KAlTi2O6 in C2/c, (100) surface, 8.4 Å film | r2SCAN | calculated direct gap E_g,dir 1.150 eV
CuHgSI in Pna2_1, (100) face, 10.6 Å film | HSEsol | calculated direct gap E_g,dir 2.173 eV
CaS2O6 in R3, two-dimensional crystal, 1 layer | r2SCAN+D3(BJ) | calculated direct gap E_g,dir 6.810 eV
orthorhombic potassium cyanide in Pmmn | N12-SX | calculated direct gap E_g,dir 7.242 eV
SrIn2I4 in C2/m, (100) face, 18.2 Å film | HSE12 | calculated direct gap E_g,dir 3.491 eV
ordered Hg0.5Zn0.5S0.5Se0.5 in P222_1, (110) face, 4.1 Å film | HISS | calculated direct gap E_g,dir 3.067 eV
barium tungstate in P2_1/m | SOGGA | calculated direct gap E_g,dir 2.443 eV
CsBeF3 in P2_12_12_1, (100) face, 9.6 Å film | HSE06 | calculated direct gap E_g,dir 7.791 eV
Sc2S2Te in Immm | LDA | calculated direct gap E_g,dir 1.115 eV
ScCuSnS3 in Cmc2_1 | r2SCAN | calculated direct gap E_g,dir 1.478 eV
SrO3 in Aea2 | HSE06 | calculated direct gap E_g,dir 4.537 eV
strontium selenate in Cmcm, (001) face, 11.3 Å film | HSE06 | calculated direct gap E_g,dir 6.278 eV
YScIn2N4 in P4mm, (110) surface, 11.7 Å film | HSE06 | calculated direct gap E_g,dir 1.831 eV
MgSnN2 in Pna21, (100) surface, 14.8 Å film | r2SCAN | calculated direct gap E_g,dir 0.539 eV; vs experimental value: bulk MgSnN2 (alloy, Fm-3m): band gap = 2.3 eV
Ge3AsP2 in C2/m, two-dimensional crystal, 1 layer | sX-LDA | calculated direct gap E_g,dir 2.136 eV
RhSbS3 in P2_1/m, two-dimensional crystal, 2 layers | rVV10 | calculated direct gap E_g,dir 0.528 eV
ScAgTe2 in R3m, (11-20) surface, 6.3 Å film | HSE06 | calculated direct gap E_g,dir 1.690 eV
Ag2HgSiS3Te in Cm | PBEsol | calculated direct gap E_g,dir 0.361 eV
Hf2SSe3 in P21/m | GLLB-SC | calculated direct gap E_g,dir 1.502 eV; vs experimental value: Hf2SSe3 (alloy, P-3m1): band gap = 1.35 eV (300 K, optical absorption edge)
Sn2GeSi in Ama2, (010) surface, 12.1 Å film, hydrogen-capped | HSE06 | calculated direct gap E_g,dir 0.650 eV
Cs2AgAuTe2 in P-6m2, (11-20) face, 4.7 Å film | HSE12 | calculated direct gap E_g,dir 2.790 eV
α-SnO in P4/nmm, sheet, 3 layers | r2SCAN+rVV10 | calculated direct gap E_g,dir 2.158 eV; vs experimental value: bulk SnO (P4/nmm): smallest direct gap = 2.27 eV
Na2TlPO4 in I-42m, (100) surface, 14.1 Å film | HSE06 | calculated direct gap E_g,dir 3.393 eV
Ca2AsI in R-3m, (11-20) surface, 10.8 Å film | HSE06 | calculated direct gap E_g,dir 1.845 eV